Simulation summary

With hybrid DFT (HSE06), we obtain for AgPS [#62] a theoretical largest gap near EF of 0.951 eV and a theoretical HOMO-LUMO gap of 0.951 eV. Calculations on the SrCaMgAsSb(1 0 0) surface [#36] (9.0 Å film) with TPSS (remark: doubtful: it includes the strain energy of another functional's geometry) yield a surface energy of 0.82 J/m2. Calculations on the MgScNiCu(1 1 0) surface [#216] (8.8 Å film) with DFT (LDA) yield a vacuum work function of 3.15 eV. With r2SCAN+D3(BJ)-ATM, we obtain for substitutional Ge on the In site (site 4 of 8) in ordered InP0.75As0.25 [#156] (1 in 24) (remark: doubtful) a total spin moment per cell of 0.369 μB and a maximum local spin moment of 0.050 μB. With r2SCAN+rVV10, we obtain for Ir substituting for Pt in L12 PtNi3 [Pm-3m] (1 in 8) (remark: doubtful: the cells may be in different spin or electronic states, so their differences needn't come from the stated change) a substitutional energy of 0.44 eV. Calculations on the (010) surface of NbVC [C2/m] (9.0 Å film) with DFT (r2SCAN) yield a surface energy of 3.07 J/m2. With DFT (r2SCAN), we obtain for a neutral In-on-As antisite (site 1 of 3) in In5AlAs3Sb3 [Pm] (24-atom cell) (remark: doubtful) a total spin moment per cell of 0.158 μB and a maximum local spin moment of 0.021 μB. With hybrid DFT (HSE06), we obtain for wurtzite InSb [#186] a V/N of 35.0 A^3/atom. As measured, InSb (F-43m) has a volume of 34.12 Å³/atom (diffraction).